DFT results

optB88-vdW run on Al2PAs (P3m1, trigonal) finished: computed smallest valence-to-conduction band gap at the same k-point = 2.229 eV
HSE06@PBE run on RbLaZr2O6 (Amm2, orthorhombic) finished: computed smallest valence-to-conduction band gap at the same k-point = 5.521 eV
PBE+D3(BJ) run on CuInBr2I2 (P2/m, monoclinic) (remark: doubtful: the gap is so narrow that the bands may be crossed or inverted) finished: computed smallest valence-to-conduction band gap at the same k-point = 0.179 eV
TASK run on B1 silver monochloride finished: computed smallest valence-to-conduction band gap at the same k-point = 4.504 eV; vs expt.: smallest direct gap 5.1 eV (roughly, at an unstated temperature, from the absorption edge)
HSE06@PBE run on Ga5P2As2Sb (Cm, monoclinic), (001) in-plane biaxial strain of +1% finished: computed smallest valence-to-conduction band gap at the same k-point = 1.240 eV
HSEsol run on gallium monoarsenide, lattice fixed to that of GaP finished: computed smallest valence-to-conduction band gap at the same k-point = 2.041 eV; vs expt.: unstrained GaAs (zincblende, F-43m): band gap 1.43 eV
HSE06 run on Mg2Cd2I5Cl3, sheet, +4% biaxial strain in its plane finished: computed smallest valence-to-conduction band gap at the same k-point = 3.470 eV
r2SCAN run on indium(II) selenide (I4/mcm, tetragonal), -1% [001] uniaxial strain finished: computed smallest valence-to-conduction band gap at the same k-point = 0.193 eV; vs expt.: unstrained InSe (rhombohedral, R3m): smallest direct gap 1.35 eV
PBEsol run on tungsten(IV) sulfide, atomically thin sheet finished: computed smallest valence-to-conduction band gap at the same k-point = 1.936 eV
HSE06 run on SrSc2TiO6 (R32, rhombohedral), lattice fixed to that of BaSc2TiO6 finished: computed smallest valence-to-conduction band gap at the same k-point = 3.661 eV
HSE06@PBE run on BeZn2S2Se (Imm2, orthorhombic) finished: computed smallest valence-to-conduction band gap at the same k-point = 3.792 eV
optB88-vdW run on FeSi-type osmium monosilicide finished: computed smallest valence-to-conduction band gap at the same k-point = 0.514 eV; vs expt.: band gap 0.34 eV (direct)
PBE run on stolzite (lead tungsten oxide) finished: computed smallest valence-to-conduction band gap at the same k-point = 3.359 eV; vs expt.: band gap 3.9 eV (scheelite)
vdW-DF-cx run on LaY3O6 (R3, rhombohedral), -1.5% biaxial (0001) strain at constant perpendicular cell length finished: computed smallest valence-to-conduction band gap at the same k-point = 4.698 eV
HSE06 run on TaSbO5 (Pm), at 12 GPa finished: computed smallest valence-to-conduction band gap at the same k-point = 4.706 eV
PBE0 run on AlN (F-43m), +0.8% uniaxial strain along [111] finished: computed smallest valence-to-conduction band gap at the same k-point = 6.362 eV; vs expt.: AlN (F-43m): smallest direct gap 5.93 eV (film, spectroscopic ellipsometry)